First-principles data

We ran PBEsol+DMFT at 600 K with a fixed double counting, paramagnetic on Nd3Ni2Sn7 [Cmmm] (remark: 4f levels left out; 4f moments left out) and found that its DMFT gap in the paramagnetic phase is 0.0 eV, its DFT+DMFT mass enhancement factor is 1.06, its DMFT-calculated electronic heat capacity coefficient per f.u. is 10.0 mJ/(mol K²), its largest DMFT instantaneous on-site magnetic moment (z component) is 0.94 μ_B and its maximum persistent local moment μ_loc (one Cartesian component, paramagnetic DMFT) is 0.03 μ_B.
When Cu2S3SeSiZn [Cm, monoclinic] is calculated with r²SCAN, the crystal density is 4.41 g/cc, the energy relative to the most stable decomposition products is 10 meV per atom and the cohesive energy is 3.79 eV atom⁻¹.
When In6O12W [R-3, rhombohedral] (spin-paired calculation) is calculated with r²SCAN, the atomic volume is 12 Å³ per atom. When In6O12W (R-3) is measured, the volume is 12.19 Å³/atom (diffraction).
We ran linear response in r²SCAN on Ti2GaN [P63/mmc] and found that its electron-phonon coupling constant λ (r2SCAN) is 0.30.
When Cu8FeO22Sr6Y3 [P2/m, monoclinic] is calculated with r²SCAN+U, the E_f is -2.1 eV atom⁻¹.
When an O7PbTi3(100) slab [P21/m, monoclinic] is calculated with r²SCAN+rVV10, the E_vac − E_VBM is 5.8 eV.
We ran r²SCAN on ScMg2Al [Pmmm] and found that its crystal density is 2.44 g/cc, its energy relative to the most stable decomposition products is 39 meV per atom, its cohesive energy is 2.96 eV atom⁻¹ and its density of states at the Fermi level is 0.43 per eV per atom.
When HgCd4S5 [I-4] is calculated with HSE06, the calculated VBM–CBM gap is 1.8 eV.